Simulation summary

According to r2SCAN+U, MnNb$_{2}$O$_{7}$ (C2/c, #15) (remark: the magnetic order is undecided) has a magnetic moment of 0.30 μB/atom.
At the LDA level, Ag$_{3}$Mg$_{8}$Al$_{3}$S$_{14}$ (P2$_{1}$, #4) (compare: mixture) shows a V$_{0}$ (LDA) of 21.32 A^3/atom and an energy of formation ΔE$_{f}$ (DFT-LDA) of -1.163 eV/atom.
At the HSE06 level, ReAsBr (F-43m) shows a calculated band gap E$_{g}$ of 1.11 eV.
At the r2SCAN+D4 level, LiLaP2Se6 (R3) shows a magnetic moment of 0.00 μB/atom.
According to r2SCAN+rVV10, RhPtAg2Cd4 (P4/mmm) has a ρ of 11.60 g/cc, a decomposition energy (negative if stable) of 10 meV/atom, an E$_{coh}$ of 3.14 eV/atom and a D(E$_{F}$) of 0.37 per eV per atom.
At the PBEsol level, fcc palladium hydride shows a magnetic moment of 0.00 μB/atom.
At the r2SCAN level, Nb$_{3}$SeBr$_{7}$ (P3m1, #156) shows a ΔH$_{f}$ of -1.16 eV/atom.
Experiment gives NbON (P21/c) a volume of 10.65 Å³/atom (diffraction). According to r2SCAN+rVV10, β-niobium oxynitride has a volume per atom of 10.7 A^3/atom.
In experiments on FeGe2 (I4/mcm), the band gap is 0 eV (metallic, no gap). According to PBEsol, CuAl2-type iron digermanide has a calculated band gap E$_{g}$ of 0.00 eV.
At the r2SCAN level, ScMgCo4 (F-43m) shows a ρ of 6.28 g/cc, an E$_{coh}$ of 4.27 eV/atom and a D(E$_{F}$) of 1.026 per eV per atom.
According to r2SCAN, Sc2Ru3Os (P63/mmc) has a volume per atom of 16.2 A^3/atom.
At the r2SCAN level, KNdRu4P4 (C2/m) shows a ρ of 6.59 g/cc, a decomposition energy (negative if stable) of 26 meV/atom and a D(E$_{F}$) of 0.38 per eV per atom.
At the r2SCAN level, NaInF$_{4}$ (P2$_{1}$/c, #14) shows a magnetic moment of 0.00 μB/atom.
Measurements on Ni(OH)2 (P-3m1) find a formation enthalpy of -1.098 eV/atom (298 K). At the r2SCAN+rVV10 level, theophrastite (nickel hydroxide) shows a ΔH$_{f}$ of -1.13 eV/atom.
Experimentally, AgHgSBr (Pmma) has a volume of 26.49 Å³/atom (diffraction). At the r2SCAN+rVV10 level, AgHgSBr (P4/mmm, #123) shows a volume per atom of 26.4 A^3/atom.
According to r2SCAN+U, VReBr$_{6}$ (R3, #146) has a volume per atom of 29.4 A^3/atom.
At the r2SCAN+U level, TiTaO$_{4}$ (C2/m, #12) shows a ρ of 7.05 g/cc and a decomposition energy (negative if stable) of 38 meV/atom.
According to r2SCAN, ordered Na$_{0.5}$Li$_{0.5}$FeCl$_{3}$ (Pmn2$_{1}$, #31) has a ρ of 2.76 g/cc, a decomposition energy (negative if stable) of 42 meV/atom and an E$_{coh}$ of 3.43 eV/atom.
According to r2SCAN, MgMnAl$_{2}$O$_{6}$ (R3, #146) has a shear modulus μ of 137 GPa and an E-modulus of 343 GPa.
At the PBE level, Cs$_{4}$ZnP$_{2}$ (R$\bar{3}$m, #166) shows a ρ of 3.54 g/cc, a decomposition energy (negative if stable) of -93 meV/atom and an E$_{coh}$ of 1.95 eV/atom.
As measured, MnO (Fm-3m) has a band gap of 3.7 eV. At the r2SCAN+U level, CsCl-type manganese(II) oxide shows a calculated band gap E$_{g}$ of 2.05 eV.
At the r2SCAN level, La$_{2}$Au$_{2}$ZnGe (Pmmn, #59) (non-spin-polarized) shows a volume per atom of 23.9 A^3/atom.
According to r2SCAN+rVV10, Cs$_{2}$AgTaS$_{4}$ (Fddd, #70) has a ρ of 4.46 g/cc, a decomposition energy (negative if stable) of -30 meV/atom and an E$_{coh}$ of 4.43 eV/atom.
According to PBE, CsZn₂AlTe₄ (Ama2) has a magnetic moment of 0.00 μB/atom.